Calculated properties

LDA run on HfN6Nb5 (space group P-6m2, #187) finished: density of states N(E) averaged over approximately E_F ± 0.4 eV = 0.243 states/eV per atom
PBE run on γ-N3Nb4, -0.75% biaxial strain in the (110) plane finished: unit cell dimension a = 4.396 Å, c = 8.586 Å, crystallographic density D_x = 8.279 g/cc, average nearest-neighbor distance ⟨d_NN⟩ = 2.165 Å, shortest N–neighbor distance in the first coordination shell = 2.147 Å, maximum distance from N to its first-shell neighbors = 2.199 Å [observed: unstrained N3Nb4 (tetragonal ordered, I4/mmm): a = 4.382, c = 8.632 Å; unstrained NbN0.75 (alloy, tetragonal, I4/mmm): density = 8.32 g/cm³ (300 K, 42.9 at.% N)]
r2SCAN+D3(BJ) run on I6PbSn (space group R3, #146), -2.4% uniaxial strain along [11-20], other dimensions held finished: hole eff. mass (directional harmonic avg.) = 0.968 m_0, total energy per atom referenced to zero strain = 1.720 meV atom⁻¹, σ (uniaxial, tension positive) = -0.534 GPa
PBE run on Bi2RuFeO6 (space group R3), -1.5% uniaxial strain along [0001] finished: average lateral strain = 0.326 %
PBEsol run on nickeline (nickel monoarsenide) (space group P6_3/mmc, #194), +2% biaxial strain in the (10-10) plane, other dimensions held finished: density of states N(E) averaged over approximately E_F ± 0.2 eV = 0.594 states/eV per atom, average electron speed at the Fermi level = 5.313 10⁵ m/s, total energy per atom referenced to zero strain = 10.56 meV atom⁻¹, average in-plane stress (tensile positive) = 5.897 GPa
r²SCAN run on SrPb3 (space group Pm-3m), +3% biaxial strain in the (111) plane finished: volume = 32.7 Å³/atom [observed: unstrained SrPb3 (P4/mmm): volume = 30.84 Å³/atom (diffraction)]
PBE run on Ag2O2Zn (space group P2_1/c, #14), +1% biaxial strain in the (100) plane finished: volume = 15.1 Å³/atom
PBEsol run on Cu4Se3Tl (space group P4/mmm, #123) finished: unit cell dimension a = 3.833 Å, c = 10.10 Å, crystallographic density D_x = 7.781 g/cc, average nearest-neighbor distance ⟨d_NN⟩ = 2.537 Å, shortest Tl–neighbor distance in the first coordination shell = 3.343 Å, maximum distance from Tl to its first-shell neighbors = 3.343 Å [observed: a = 3.976 Å (300 K, powder X-ray diffraction)]
PBE run on CuOScSe (space group Pmm2, #25) finished: crystallographic density D_x = 5.163 g/cc, average nearest-neighbor distance ⟨d_NN⟩ = 2.153 Å, unit cell dimension a = 3.844 Å, cell parameter along the b axis = 4.084 Å, c = 4.168 Å, average Se-site bond length (2 nearest neighbors) = 2.400 Å
MACE-MPA-0 (machine-learned potential) run on Pb2ZrSnO6 (space group I4mm) finished: lowest zone-center optical phonon frequency (negative if imaginary) = -82.08 cm^-1
rVV10 run on B2NSb (space group C2/m, #12) finished: average Sb-site bond length (3 nearest neighbors) = 2.413 Å
r²SCAN run on Ca4SeTe3 (space group P-4m2, #115) finished: volume = 37.8 Å³/atom